When Cu (Fm-3m) is measured, the Debye temperature is 344 K (calorimetric, limit T to 0 K). HSEsol predicts that cubic Cu (Fm-3m) has a θ_Debye of 360 K.
r2SCAN+rVV10 predicts that B2 TiFe has a magnetic moment per atom of 0.0 μ_B/atom.
As measured, HfB2 (P6/mmm) has a = 3.14, c = 3.48 Å (powder). optB88-vdW predicts that hexagonal HfB2 has a lattice parameter along the a axis of 3.140 Å and a cell length c of 3.507 Å.
Measurements on Fe2MnSi (Fm-3m) find a volume of 10.92 Å³/atom (diffraction). optB86b-vdW predicts that L21 Fe2MnSi has a cell volume per atom of 11 Å³/atom.
In the lab, Cu2GeS3 (Cc) shows a formation enthalpy of -226 kJ/mol (298 K, EMF). DFT-PBEsol predicts that monoclinic Cu2GeS3 (Cc) has a ΔEf of -0.4 eV per atom.
Experiment gives Bi (R-3m) a longitudinal speed of sound of 2.2 km/s (polycrystal), a transverse speed of sound of 1.1 km/s (polycrystal, 293 K) and a Debye temperature of 120 K (approximate value). DFT-PBEsol gives rhombohedral Bi a P-wave velocity of 2.51 km s⁻¹, a transverse acoustic velocity of 1.33 km s⁻¹ and a θ_Debye of 131 K.
When Cs2HgSn3S8 (P212121) is measured, a = 7.667, b = 12.341, c = 17.901 Å (293 K, diffraction, on the paper's own axes). vdW-DF-cx predicts that orthorhombic Cs2HgSn3S8 (P2_12_12_1) has a lattice parameter along the a axis of 7.647 Å, a b lattice parameter of 12.132 Å and a cell length c of 17.959 Å.
In experiments on MnS2 (Pa-3), the bulk modulus is 76 GPa (hauerite, powder, isothermal, static compression). PBE+U predicts that hauerite (MnS2) has a compression modulus of 60 GPa.